At the r2SCAN level, HfZrPd (I4mm) shows a mean atomic volume of 19.7 Å3/atom. According to r2SCAN, Nb12MoAl3 (Pmmm, no. 47) has a mean atomic volume of 17.4 Å3/atom. At the r2SCAN+rVV10 level, CsYP2Se5S2 (C2, no. 5) shows a mean atomic volume of 29.7 Å3/atom. At the r2SCAN level, RbCoPaS3 (Cmcm) shows a mean atomic volume of 24.4 Å3/atom. According to r2SCAN, Cu6ZnSn (P-6m2) has a mean atomic volume of 13.0 Å3/atom. At the r2SCAN level, ScRh2Cu (P4/mmm, no. 123) shows a mean atomic volume of 14.4 Å3/atom. According to r2SCAN, Lu2Ni3P4 (P-4m2, no. 115) has a mean atomic volume of 14.5 Å3/atom. At the r2SCAN level, RbNa2Pu2O7 (Cmcm, no. 63) shows a mean atomic volume of 15.2 Å3/atom. According to r2SCAN+U, NbMo2O6 (P4_2nm, no. 102) has a mean atomic volume of 11.8 Å3/atom. At the r2SCAN+rVV10 level, C14H16O2 (P-1, no. 2) shows a mean atomic volume of 7.9 Å3/atom. According to r2SCAN+U, Sr2MnCrCmO7 (I4mm) has a mean atomic volume of 12.2 Å3/atom. According to r2SCAN, CaPt4Sn (F-43m, no. 216) has a mean atomic volume of 18.4 Å3/atom. At the r2SCAN level, CrAsTe (Pca2_1, no. 29) shows a mean atomic volume of 21.8 Å3/atom. At the r2SCAN level, Bi3Ni18AsS16 (I4/mmm, no. 139) shows a mean atomic volume of 14.8 Å3/atom. Experiment gives it a volume of 15.00 Å³/atom (diffraction). According to r2SCAN, Ho5Tl3 (I4/mcm) has a mean atomic volume of 28.2 Å3/atom. According to r2SCAN+U, LiCeTiO4 (P4/nmm, no. 129) has a mean atomic volume of 12.2 Å3/atom.